| Formula | Symmetry | Theory | Result | experimental value |
|---|---|---|---|---|
| Li$_{4}$Ca$_{3}$Si$_{2}$N$_{6}$ | C2/c, no. 15 | HISS | HISS-predicted energy gap 4.64 eV; theoretical HISS minimum direct gap minus fundamental gap 0.00 eV | - |
| ZnBeS$_{2}$ | I$\bar{4}$2d, no. 122 | HISS | HISS-predicted energy gap 4.58 eV; theoretical HISS minimum direct gap minus fundamental gap 0.00 eV | - |
| MgTe | F-43m | HISS | HISS-predicted energy gap 3.72 eV; theoretical HISS minimum direct gap minus fundamental gap 0.00 eV | band gap 3.4 eV (zincblende, direct, low temperature) |
| Tl$_{2}$GeO$_{3}$ | P2$_{1}$/c, no. 14 | HISS | HISS-predicted energy gap 3.67 eV; theoretical HISS minimum direct gap minus fundamental gap 0.23 eV | - |
| beryllium monosulfide | R3m, no. 160 | HISS | HISS-predicted energy gap 5.23 eV; theoretical HISS minimum direct gap minus fundamental gap 1.23 eV | BeS (F-43m): band gap 5.5 eV |
| cubic antiperovskite Mg$_{3}$SbN | - | HISS | HISS-predicted energy gap 1.79 eV; theoretical HISS minimum direct gap minus fundamental gap 0.04 eV | Mg3SbN (Pm-3m): smallest direct gap 1.3 eV (film, 295 K, optical absorption onset) |
| cadmium germanium nitride | I$\bar{4}$2d, no. 122 | HISS | HISS-predicted energy gap 2.79 eV; theoretical HISS minimum direct gap minus fundamental gap 0.00 eV | - |
| Na$_{3}$Cd$_{2}$SbO$_{6}$ | Fddd, no. 70 | HISS | HISS-predicted energy gap 3.94 eV; theoretical HISS minimum direct gap minus fundamental gap 0.23 eV | - |
| Li2Mg30Zn8O39 | Cmmm | HISS | HISS-predicted energy gap 3.72 eV | - |
| Ba$_{19}$Se$_{21}$ | P$\bar{1}$, no. 2 | HISS | HISS-predicted energy gap 3.20 eV; theoretical HISS minimum direct gap minus fundamental gap 0.00 eV | - |
| CdIn$_{2}$SiP$_{4}$ | I$\bar{4}$2m, no. 121 | HISS | HISS-predicted energy gap 2.54 eV; theoretical HISS minimum direct gap minus fundamental gap 0.00 eV | - |
| Sr$_{4}$SiP$_{4}$ | P$\bar{4}$3n, no. 218 | HISS | HISS-predicted energy gap 2.29 eV; theoretical HISS minimum direct gap minus fundamental gap 0.00 eV | - |